Simulation summary

Compound; Space group; System; experiment; Theory; Remark; Result
Se₄Ta; P4/mcc, tetragonal; -; -; PET-OMat-S (machine-learned potential); -; volume 22.8 Å³/atom
LuPd₂; I4/mmm, tetragonal; -; -; LDA; doubtful: it includes the strain energy of another functional's geometry; formation energy -0.73 eV/atom
α-quartz GeO2; P3121; -; "refractive index = 1.735 (quartz), size of the birefringence = 0.04 (hexagonal); GeO2 (P42/mnm): electronic permittivity = 4.1 (in the basal plane)"; PBEsol; -; "lowest optical phonon at the zone centre (negative if imaginary) 118.4 cm⁻¹; mean electronic relative permittivity 3.176; long-wavelength refractive index (mean over directions) 1.782; birefringence (extraordinary less ordinary index) 0.033"
In₂NbO₈Sb; Cm, monoclinic; -; -; r2SCAN; -; "lowest optical phonon at the zone centre (negative if imaginary) 58.04 cm⁻¹; mean electronic relative permittivity 3.995; long-wavelength refractive index (mean over directions) 1.999"
Nb; Im-3m; -; volume = 18.07 Å³/atom (diffraction); LAK; -; volume 19.0 Å³/atom
WN; I4/mmm; +2.4% biaxial strain in the (001) plane; -; PBE; -; strain normal to the (001) plane -3.296 %
BaCaSi4; C2221; +1.5% biaxial strain in the (010) plane; -; vdW-DF2; -; calculated band gap 0.00 eV
β-ferrous selenide; P4/nmm, tetragonal; in the unit cell of FeTe; -; LDA; -; "density of states within about 0.2 eV of the Fermi level 0.755 states/eV per atom; mean Fermi velocity 2.455 10⁵ m/s"
ordered Ba₀.₅Sr₀.₅Si₂; I-4m2, tetragonal; +0.75% isotropic strain within the (001) plane; -; PBEsol; -; "density of states within about 0.2 eV of the Fermi level 0.300 states/eV per atom; energy relative to the unstrained cell 0.872 meV/atom; mean in-plane stress, positive in tension 0.802 GPa"
TiSSe; -; sheet, +2.4% uniaxial strain in its plane, at right angles to a shortest lattice vector; -; PBEsol; doubtful; density of states within about 0.2 eV of the Fermi level 0.195 states/eV per atom
AlGa₂LuO₆; Cm, monoclinic; -1.5% isotropic strain within the (001) plane; -; PET-OMAD-S (machine-learned potential); -; "energy relative to the unstrained cell 4.109 meV/atom; mean in-plane stress, positive in tension -3.784 GPa"
NiO₁₂Sn₃Sr₅; P31m, trigonal; -; -; r2SCAN; -; largest spin moment on one atom 1.520 μB